DFT results

At the GGA-PBEsol level, zinc-blende Si₀.₅Ge₀.₅ shows a Poisson's ratio (Voigt–Reuss–Hill average) of 0.213, an empirical Vickers hardness estimate of 8.682 GPa, a polycrystalline longitudinal elastic wave velocity v_l of 6.330 km/s, a transverse elastic wave velocity in the polycrystal of 3.822 km/s and a Θ_D (elastic) of 454.2 K.
According to GFN1-xTB (tight binding), ordered Zr₀.₂₅Ti₀.₇₅O₂ [C2/m, no. 12] (at p = 6 GPa) has a calculated energy band gap of 1.51 eV.
At the GGA-PBE level, HfWO5 [Pmn21] (-1.2% uniaxial strain along [100]) shows a longest W bond length in the first coordination shell of 2.171 Å and an average transverse strain of 0.341 %.
At the GGA-PBE level, scandium aluminum oxide (Sc₃AlO₆) [Cm, no. 8] (+1.6% uniaxial deformation along [010], cell otherwise fixed) shows a calculated minimum vertical band gap of 3.747 eV.
According to HSE, hexagonal Si₂W has a calculated minimum vertical band gap of 1.154 eV.
According to GGA-PBE, yttrium scandium nitride (Y₂Sc₃N₅) [C2/m, no. 12] has a lattice constant a of 10.97 Å, a b-axis lattice constant of 3.316 Å, a cell parameter along the c axis of 8.131 Å, a density of 4.941 g/cm3, a mean nearest-neighbour distance of 2.265 Å and a β (conventional cell) of 119.6 degrees.
According to rev-vdW-DF2, body-centered cubic Rb has a C44 of 2.18 GPa and a Poisson's ratio (Voigt–Reuss–Hill average) of 0.401. Experimentally, it has a C44 of 1.71 GPa (cubic, single crystal, 170 K) and a Poisson's ratio of 0.292 (bcc).
At the MACE-MPA-0 (machine-learned potential) level, HgCdSSe [P3m1] shows a Hill shear modulus of 13.74 GPa, a Hill-averaged Young's modulus of 37.29 GPa, a C11 of 60.85 GPa, a C12 of 35.41 GPa, a C13 of 29.98 GPa and a C33 of 79.31 GPa.
At the HSE level, ilmenite-type GeMgO₃ [R3̄, no. 148] shows a calculated minimum vertical band gap of 6.301 eV. When GeMgO3 (Pbca) is measured, the optical gap is 5.68 eV (polycrystal, 295 K, diffuse reflectance).
According to GFN1-xTB (tight binding), ordered Sn₀.₃₇₅Si₀.₆₂₅ [Pm, no. 6] has a volume per atom of 25.6 Å³/atom.
At the LAK level, ordered Sc₀.₅Al₀.₅N [Cm, no. 8] shows a directional harmonic mean hole mass ⟨1/m_h*⟩⁻¹ of 1.283 m0.
According to SevenNet-l3i5 (machine-learned potential), Sb₂Te₃ [C2/c, no. 15] (remark: doubtful: it includes the strain energy of another functional's geometry) has a total-energy difference E − E_Pnma of 85.80 meV per atom.
According to SCAN, intermetallic Pb₂In [I4/mmm, no. 139] (in the unit cell of Hg₂In) has a density of states N(E) averaged over approximately E_F ± 0.2 eV of 0.469 states/eV per atom and a mean Fermi velocity ⟨v_F⟩ of 13.38 10⁵ m/s.
According to GGA-PBE, CN₅Ti₆ [P2/m, no. 10] ((001) plane strained biaxially by +2.4%) has a density of states N(E) averaged over approximately E_F ± 0.4 eV of 0.391 states/eV per atom.
According to PET-MAD-S 1.6 (machine-learned potential), intermetallic PtCu₂ [P3̄m1, no. 164] has a volume per atom of 13.0 Å³/atom.
According to GGA-PBE, WC-type NbN [P-6m2] (+0.75% biaxial strain in the (11-20) plane) has a volume per atom of 11.0 Å³/atom. As measured, unstrained NbN (P-6m2) has a volume of 10.44 Å³/atom (diffraction).